crystal & symmetry & system & functional & remark & result & expt. \\
\hline
TbLuBr3 & C2/m & compare: mixture & RPBE & 4f levels left out & RPBE equilibrium volume 38.89 Å³/atom; E$_{form}$ (GGA-RPBE) -1.429 eV atom⁻¹ & - \\
Hf$_5$Si$_3$ & P6$_3$/mcm & compare: mixture & RPBE & - & RPBE equilibrium volume 18.94 Å³/atom; E$_{form}$ (GGA-RPBE) -0.714 eV atom⁻¹ & formation enthalpy = -133.5 kcal/mol (298 K) \\
Lu$_{15}$In$_4$HfN$_{20}$ & R3m & compare: mixture & RPBE & - & RPBE equilibrium volume 13.62 Å³/atom; E$_{form}$ (GGA-RPBE) -1.164 eV atom⁻¹ & - \\
C54 titanium digermanide & - & compare: mixture & RPBE & - & RPBE equilibrium volume 16.56 Å³/atom; E$_{form}$ (GGA-RPBE) -0.379 eV atom⁻¹ & volume = 15.97 Å³/atom (diffraction) \\
monoclinic nickel diphosphide & - & compare: structure & RPBE & - & RPBE equilibrium volume 15.31 Å³/atom; E$_{form}$ (GGA-RPBE) -0.339 eV atom⁻¹ & volume = 14.59 Å³/atom (diffraction), formation enthalpy = -40 kcal/mol (298 K) \\
Lu$_2$InSi$_2$ & P4/mbm & compare: mixture & RPBE & - & RPBE equilibrium volume 21.19 Å³/atom; E$_{form}$ (GGA-RPBE) -0.541 eV atom⁻¹ & - \\
YIrSi & Pnma & compare: mixture & RPBE & - & RPBE equilibrium volume 18.40 Å³/atom; E$_{form}$ (GGA-RPBE) -1.041 eV atom⁻¹ & - \\
YNiGa2 & Cmcm & compare: structure & RPBE & - & RPBE equilibrium volume 18.00 Å³/atom; E$_{form}$ (GGA-RPBE) -0.634 eV atom⁻¹ & volume = 17.18 Å³/atom (diffraction) \\
ordered Ge$_{0.5}$Si$_{0.5}$O$_2$ & C2/c & compare: mixture & RPBE & - & RPBE equilibrium volume 13.12 Å³/atom; E$_{form}$ (GGA-RPBE) -1.993 eV atom⁻¹ & - \\
ZrAl$_2$Ge & I4/mmm & compare: mixture & RPBE & - & RPBE equilibrium volume 17.89 Å³/atom; E$_{form}$ (GGA-RPBE) -0.436 eV atom⁻¹ & - \\
BaMgIr & P4/nmm & compare: mixture & RPBE & - & RPBE equilibrium volume 26.95 Å³/atom; E$_{form}$ (GGA-RPBE) -0.204 eV atom⁻¹ & - \\
BeAl$_2$SiO$_6$ & Pna2$_1$ & compare: mixture & RPBE & - & RPBE equilibrium volume 8.51 Å³/atom; E$_{form}$ (GGA-RPBE) -2.623 eV atom⁻¹ & - \\
SrCu2O2 & I41/amd & compare: mixture & RPBE & - & RPBE equilibrium volume 15.85 Å³/atom; E$_{form}$ (GGA-RPBE) -1.271 eV atom⁻¹ & - \\
Sr$_3$Y$_8$CuF$_{32}$ & Cm & compare: mixture & RPBE & - & RPBE equilibrium volume 14.97 Å³/atom; E$_{form}$ (GGA-RPBE) -3.747 eV atom⁻¹; maximum atomic moment m$_{max}$ at the RPBE level 0.69 μ_B & - \\
SrB12O19 & Pmn21 & compare: mixture & RPBE & - & RPBE equilibrium volume 8.23 Å³/atom; E$_{form}$ (GGA-RPBE) -2.250 eV atom⁻¹ & - \\
L10 NiPt & - & compare: elements & RPBE & - & RPBE equilibrium volume 13.72 Å³/atom; E$_{form}$ (GGA-RPBE) -0.105 eV atom⁻¹; maximum atomic moment m$_{max}$ at the RPBE level 0.81 μ_B & Pt0.5Ni0.5 (alloy, Fm-3m): formation enthalpy = -9.264 kJ/mol (298 K, solid solution, from solid Pt and Ni) \\
β-NiGa & - & compare: structure & RPBE & - & RPBE equilibrium volume 12.77 Å³/atom; E$_{form}$ (GGA-RPBE) -0.332 eV atom⁻¹ & volume = 12.02 Å³/atom (diffraction), formation enthalpy = -0.4654 eV/atom (powder, 298 K, direct synthesis calorimetry) \\
CuAl31As31I & R3m & compare: mixture & RPBE & - & RPBE equilibrium volume 24.23 Å³/atom; E$_{form}$ (GGA-RPBE) -0.430 eV atom⁻¹ & - \\
ZrMnAl & Imma & compare: structure & RPBE & - & RPBE equilibrium volume 17.02 Å³/atom; E$_{form}$ (GGA-RPBE) -0.360 eV atom⁻¹; maximum atomic moment m$_{max}$ at the RPBE level 2.48 μ_B & - \\
PbAl$_4$O$_7$ & C2/c & compare: mixture & RPBE & - & RPBE equilibrium volume 14.05 Å³/atom; E$_{form}$ (GGA-RPBE) -2.536 eV atom⁻¹ & - \\
TaW$_2$Pd & P4/nmm & compare: mixture & RPBE & - & RPBE equilibrium volume 16.62 Å³/atom; E$_{form}$ (GGA-RPBE) -0.185 eV atom⁻¹ & - \\
CoBe2 & Cmmm & compare: elements & RPBE & - & RPBE equilibrium volume 8.67 Å³/atom; E$_{form}$ (GGA-RPBE) -0.246 eV atom⁻¹; maximum atomic moment m$_{max}$ at the RPBE level 0.00 μ_B & - \\
HfCo2B2 & I4/mmm & compare: mixture & RPBE & - & RPBE equilibrium volume 10.38 Å³/atom; E$_{form}$ (GGA-RPBE) -0.648 eV atom⁻¹ & - \\
NbPS & Immm & compare: mixture & RPBE & - & RPBE equilibrium volume 16.68 Å³/atom; E$_{form}$ (GGA-RPBE) -0.753 eV atom⁻¹ & volume = 16.08 Å³/atom (diffraction) \\
NdSc$_7$Hf$_8$N$_{16}$ & R-3m & compare: mixture & RPBE & 4f levels left out & RPBE equilibrium volume 12.19 Å³/atom; E$_{form}$ (GGA-RPBE) -1.604 eV atom⁻¹ & - \\
RbKBa$_5$Nb$_8$O$_{26}$ & P4/mmm & compare: mixture & RPBE & - & RPBE equilibrium volume 16.77 Å³/atom; E$_{form}$ (GGA-RPBE) -2.622 eV atom⁻¹ & - \\
Be$_3$ScN$_3$ & P6$_3$/mmc & compare: mixture & RPBE & - & RPBE equilibrium volume 8.38 Å³/atom; E$_{form}$ (GGA-RPBE) -1.072 eV atom⁻¹ & - \\
GaTiV$_2$N$_2$ & P6$_3$/mmc & compare: mixture & RPBE & - & RPBE equilibrium volume 11.23 Å³/atom; E$_{form}$ (GGA-RPBE) -0.953 eV atom⁻¹; maximum atomic moment m$_{max}$ at the RPBE level 0.00 μ_B & - \\
Ta$_7$PtB$_8$ & Pmmn & compare: mixture & RPBE & - & RPBE equilibrium volume 11.38 Å³/atom; E$_{form}$ (GGA-RPBE) -0.771 eV atom⁻¹ & - \\
MgGe(BO$_3$)$_2$ & R-3 & compare: mixture & RPBE & - & RPBE equilibrium volume 9.33 Å³/atom; E$_{form}$ (GGA-RPBE) -2.084 eV atom⁻¹ & - \\
Cs$_3$LaF$_6$ & Ia-3 & compare: mixture & RPBE & - & RPBE equilibrium volume 30.70 Å³/atom; E$_{form}$ (GGA-RPBE) -3.206 eV atom⁻¹ & - \\
Sc$_4$Ti$_{15}$WN$_{20}$ & P4/m & compare: mixture & RPBE & - & RPBE equilibrium volume 10.12 Å³/atom; E$_{form}$ (GGA-RPBE) -1.461 eV atom⁻¹ & - \\